First-principles data

ordered Hf0.2Zr0.4Ti0.4N (space group Immm), Ti_Zr^×, relative to the pure elements, supercell of 50 atoms by r²SCAN => formation energy 0.07 eV
Mo6Ta (10-11) surface (space group R-3m), 7.6 Å thick film by LDA (remark: doubtful: it includes the strain energy of another functional's geometry) => surface energy 3.72 J/m2
TaSi4C5 (space group P3m1), Sb_Ta, sublattice concentration 1/4 by optB88-vdW => density of states within about 0.4 eV of the Fermi level 0.206 states/eV per atom
Sn3Ge6Si14P (space group P1), middle pair by PET-OMat-S (machine-learned potential) => interaction energy of the pair (negative for attraction) 0.508 eV
InZr2 (10-10) surface (space group P63/mmc), 8.7 Å thick film by optB88-vdW => density of states within about 0.2 eV of the Fermi level 1.477 states/eV per atom
TiHf5CN5 (space group Pm), Vac_N^× (site 3 of 5), relative to the pure elements, supercell of 24 atoms by HSE (remark: doubtful: it includes the strain energy of another functional's geometry) => formation energy 3.00 eV
Ni2SrP2 (100) surface (space group I4/mmm), 11.7 Å thick film by GGA-PBEsol => surface energy 1.11 J/m2
Cu2SnCl6, neutral Cu vacancy in a sheet, 36-atom cell by HSE12s (remark: doubtful) => ionization energy 6.94 eV
Co2Si3, slab model of the (0001) surface, approximately 9 Å thick, with Al on the outermost Si sites by LDA => work function 4.08 eV
Al3PO7 (space group R3m), neutral O vacancy (2-fold site), 33-atom cell by HSE => calculated widest gap near the Fermi level 6.229 eV, calculated gap between filled and empty levels 6.229 eV
CuAsO4 (space group C2/c), Vac_Cu^×, cell size N_atoms = 36 by DSH (remark: doubtful: the cells may be in different spin or electronic states, so their differences needn't come from the stated change) => calculated widest gap near the Fermi level 1.624 eV, calculated gap between filled and empty levels 0.960 eV
brannerite Ti2UO6 by SevenNet-l3i5 (machine-learned potential) => formation energy -3.12 eV/atom; vs experimental value: formation enthalpy -2978 kJ/mol (for the composition U₀.₉₇Ti₂.₀₃O₆, at 298 K, by oxide melt solution calorimetry)
MnTaTi (space group I4mm) by r²SCAN => lattice constant a 3.043 Å, lattice constant c 9.627 Å, density 10.57 g/cm³, mean distance to the nearest neighbour 2.600 Å, shortest distance between two atoms 2.597 Å
PtRu (space group P4/nmm), Ru_Pt^×, 36-site supercell, μ_Ru at the Ru-rich limit by HSE (remark: doubtful: it includes the strain energy of another functional's geometry) => formation energy 0.45 eV
ScY2Te2 (101) surface (space group P4/mbm), 12.4 Å thick film by r²SCAN => surface energy 0.86 J/m2
Ca2IrSn8 (space group P4/mmm), Sr substituting for Ca, 1 in 8 by GGA-PBEsol => substitution energy -0.08 eV
α-V2O5 (space group Pmmn), (100) surface, 7.1 Å film by r2SCAN+D3(BJ) => electron affinity 5.71 eV; vs experimental value: V2O5 (Pmmn): electron affinity 6.46 eV
Ni5Mn (010) surface (space group Cmmm), 10.5 Å thick film by HSE => density of states within about 0.2 eV of the Fermi level 0.266 states/eV per atom, spin polarisation near the Fermi level 4.25 %, largest spin moment on one atom 3.853 μB
PtRh2Ru (110) surface (space group P4mm), 5.7 Å thick film by r²SCAN => surface energy 2.61 J/m2
Ta2TeSe2 (space group Pm) by GGA-PBEsol => density of states within about 0.4 eV of the Fermi level 0.405 states/eV per atom
GaAl4P2Sb3 (space group Imm2), neutral Sb vacancy (next to 4 Al), 30-atom cell by r²SCAN => net spin moment of the cell 1 μB, largest spin moment on one atom 0.203 μB
cubic perovskite BaNbO3 (space group Pm-3m), Gd substituting for Ba, 1 in 8 by HSE03 (remark: doubtful) => net spin moment of the cell 1 μB
Pt3Fe2 (space group Fdd2) by PBEsol+DMFT => largest lasting moment of a d shell in the paramagnet 2.804 μB, largest instantaneous moment of a d shell 2.972 μB
Pt4Fe3Ti2 (001) surface (space group C2/m), 15.3 Å thick film by GGA-PBEsol => density of states within about 0.2 eV of the Fermi level 0.885 states/eV per atom, spin polarisation near the Fermi level -23.23 %, largest spin moment on one atom 2.997 μB